Simulation summary

## CsCl-type RuTi
hybrid DFT (HSE06) results
remark: without LO-TO splitting
top zone-centre optical mode: 232 1/cm

## tetragonal GePbTe4 (I422, No. 97), -0.5% biaxial strain in the (001) plane
MACE-MPA-0 (machine-learned potential) results
remark: without LO-TO splitting
top zone-centre optical mode: 142 1/cm

## tetragonal AsBaRu (P4/nmm, No. 129), -2% biaxial strain in the (001) plane
PET-OMat-S (machine-learned potential) results
remark: without LO-TO splitting
top zone-centre optical mode: 264 1/cm

## Sn2ZrSe6 (R-3), -3.6% biaxial strain in the (0001) plane
rVV10 results
remark: without LO-TO splitting
top zone-centre optical mode: 239 1/cm

## trigonal Al2As3B (P3m1, No. 156)
DFT (r2SCAN) results
remark: without LO-TO splitting
top zone-centre optical mode: 635 1/cm

## Y3CuAl3Sn2 (P-62m)
HSE12s results
remark: without LO-TO splitting
top zone-centre optical mode: 290 1/cm

## orthorhombic Ag2PbS4Sr (I222, No. 23), on the lattice of SrAg2GeS4
PET-OMat-S (machine-learned potential) results
remark: without LO-TO splitting
top zone-centre optical mode: 319 1/cm

## orthorhombic Ag8BaLa2Sr (Immm, No. 71)
DFT (r2SCAN) results
remark: without LO-TO splitting
top zone-centre optical mode: 148 1/cm

## cubic Ni4PtZr (F-43m, No. 216), at 2.5 GPa
HSE03 results
remark: without LO-TO splitting
top zone-centre optical mode: 380 1/cm

## cubic CoNbSi (F-43m, No. 216)
PET-OMat-S (machine-learned potential) results
remark: without LO-TO splitting
top zone-centre optical mode: 320 1/cm

## Ba3Fe2PbO9 (P-3m1)
DFT-PBEsol results
remark: not the ground state; without LO-TO splitting
top zone-centre optical mode: 512 1/cm

## orthorhombic Al2GaN4Y (Pmm2, No. 25), +2.4% uniaxial strain along [010]
DFT-PBEsol results
remark: without LO-TO splitting
top zone-centre optical mode: 703 1/cm

## tetragonal LaOsSi3 (I4mm, No. 107)
optB88-vdW results
remark: without LO-TO splitting
top zone-centre optical mode: 384 1/cm

## monoclinic O2Si (P2_1/c, No. 14), -0.8% biaxial strain in the (001) plane
DFT-PBEsol results
remark: without LO-TO splitting
top zone-centre optical mode: 1183 1/cm
experiment: unstrained O2Si (P42/mnm): highest zone-centre phonon 966.2 cm⁻¹ (Raman)

## tetragonal Au6CuPdSc4 (I4mm, No. 107)
SevenNet-0 (machine-learned potential) results
remark: without LO-TO splitting
top zone-centre optical mode: 193 1/cm

## tetragonal Ga4GeSb2Te (I-42m, No. 121)
DFT-PBEsol results
remark: without LO-TO splitting
top zone-centre optical mode: 266 1/cm